When MgO (Fm-3m) is measured, the ionisation energy is 9.1 eV (UPS).
Task: estimate the PW91 result for a (001)-oriented surface of magnesia (17.0-Å-thick slab).
Answer: ionization energy 5.28 eV

Task: estimate the PBEsol+D3(BJ) result for a (110)-oriented surface of chalcopyrite cadmium tin arsenide (4.3-Å-thick slab).
Answer: ionization energy 5.31 eV

Q: What does DFT (LDA) give for a (11$\bar{2}$0)-oriented surface of sodium tantalum oxide (R3c, rhombohedral) (11.0-Å-thick slab)?
A: The ionization energy is 6.85 eV.

Task: estimate the r2SCAN+D3(BJ) result for a (10$\bar{1}$0)-oriented surface of In$_6$SbAs$_2$P$_3$ (P31m, trigonal) (19.5-Å-thick slab).
Answer: ionization energy 4.99 eV

Task: estimate the HSE06@PBE result for the (11-20) surface of MgZnTe2 (P3m1) (6.6 Å film).
Answer: ionization energy 6.08 eV

In the lab, CdS (P63mc) shows an ionisation energy of 7.26 eV (photoemission).
Task: estimate the PBE+D3(BJ) result for a (10$\bar{1}$0)-oriented surface of hexagonal cadmium sulphide (3.6-Å-thick slab).
Answer: ionization energy 5.80 eV

Task: estimate the DFT-PBEsol result for the (11-20) surface of Si3Ge2Sn (P3m1) (6.0 Å film, hydrogen-capped).
Answer: ionization energy 4.73 eV

Task: estimate the DFT (LDA) result for the (110) surface of chalcopyrite AgGaS2 (I-42d) (6.0 Å film).
Answer: ionization energy 6.13 eV

Measurements on CdSe (wurtzite, P63mc) find an ionisation energy of 6.62 eV ((110) face, photothreshold).
Task: estimate the BLYP+D3(BJ) result for the (110) surface of zinc-blende CdSe (F-43m) (12.9 Å film).
Answer: ionization energy 5.47 eV

Q: What does DFT-PBE give for a sheet of WMoO6 (remark: doubtful)?
A: The ionization energy is 8.58 eV.

Experiment gives GeSe (orthorhombic (GeS-type, Pnma)) an ionisation energy of 5.47 eV (photoemission).
Task: estimate the r2SCAN+rVV10 result for a nanosheet of orthorhombic germanium monoselenide (thickness of 4 layers).
Answer: ionization energy 4.73 eV

Task: estimate the DFT-PBEsol result for a (100)-oriented surface of KLaC$_2$O$_6$ (Pmn2$_1$, orthorhombic) (5.1-Å-thick slab).
Answer: ionization energy 5.87 eV

Task: estimate the DFT (LDA) result for a (001)-oriented surface of Al$_4$GeO$_8$ (C2/m, monoclinic) (7.6-Å-thick slab).
Answer: ionization energy 6.88 eV

Experimentally, GeS (orthorhombic (GeS-type, Pnma)) has an ionisation energy of 5.7 eV (photoemission).
Task: estimate the rev-vdW-DF2 result for a nanosheet of orthorhombic germanium monosulfide (thickness of 4 layers).
Answer: ionization energy 5.08 eV

Task: estimate the DFT (LDA) result for a (11$\bar{2}$0)-oriented surface of GaAlP$_2$ (P3m1, trigonal) (3.8-Å-thick slab).
Answer: ionization energy 6.04 eV

Task: estimate the DFT-r2SCAN result for a (010)-oriented surface of SnGeN$_2$ (Ima2, orthorhombic) (11.5-Å-thick slab).
Answer: ionization energy 4.59 eV